DFT results

Experimentally, CH6N4O4 (P21/c) at ambient pressure has a volume of 9.09 Å³/atom (296 K, diffraction). We ran r²SCAN+D3(BJ) on CH6N4O4 in P21/c, #14 (pressurized to 4 GPa) and found that its volume per atom is 7.6 Å^3/atom.
We ran HISS on Mn4FePtNi4 in P4mm, #99 (+0.8% equibiaxial strain in (001)) and found that its net spin moment is 2.35 μ_B/atom.
We ran hybrid DFT (HSE06) on ordered Mg0.5Hg0.5S in P3m1, #156 and found that its calculated electronic band gap is 1.75 eV.
When CdInAsS in R3m, #160 is calculated with PET-MAD-S 1.6 (machine-learned potential), the isotropic shear modulus μ (Hill approximation) is 20.13 GPa, the VRH Young's modulus is 53.96 GPa, the stiffness matrix element C11 is 88.76 GPa, the stiffness matrix element C12 is 42.15 GPa, the stiffness matrix element C13 is 37.44 GPa and the stiffness matrix element C33 is 95.85 GPa.
We ran DFT (r2SCAN) on LaScGeN2O2 in P3m1, #156 and found that its volume per atom is 15.8 Å^3/atom.
When Pt5AlGe in P4/mmm, #123 is calculated with hybrid DFT (HSE06), the DOS within ~0.2 eV of EF is 0.325 states/eV per atom, the isotropic shear modulus μ (Hill approximation) is 91.08 GPa, the VRH Young's modulus is 240.8 GPa, the stiffness matrix element C11 is 320.2 GPa, the stiffness matrix element C12 is 195.6 GPa and the stiffness matrix element C13 is 170.4 GPa.
When ordered GeSe0.5Te0.5 in Cm, #8 is calculated with r²SCAN+rVV10, the Ge-site bond length averaged over the 5 nearest neighbours is 2.975 Å.
We ran PBEsol+DMFT on Cr2Co3Sn2 in R3m, #160 (+1% equibiaxial strain in (0001)) and found that its highest long-lived on-site d-electron moment in the paramagnetic (PM) phase is 3.334 μ_B and its highest instantaneous on-site magnetic moment of the d electrons is 3.628 μ_B.
We ran rigid-ion Morse (force field) on ordered Sn0.5Si0.5O2 in P312, #149 and found that its volume per atom is 20.2 Å^3/atom.
When Au7Co in Fm-3m, #225 is calculated with LDA (VWN) (remark: not the ground state), the net spin moment is 0.21 μ_B/atom.
When LaTiNi2Ge2 in P-3m1, #164 (+3% equibiaxial strain in (0001)) is calculated with PET-OMat-S (machine-learned potential), the volume per atom is 18.2 Å^3/atom.
We ran DFT (PBEsol) on CaPb2Te3 in P-3m1, #164 (constrained to the SrPb2Te3 lattice) and found that its compression modulus is 35 GPa.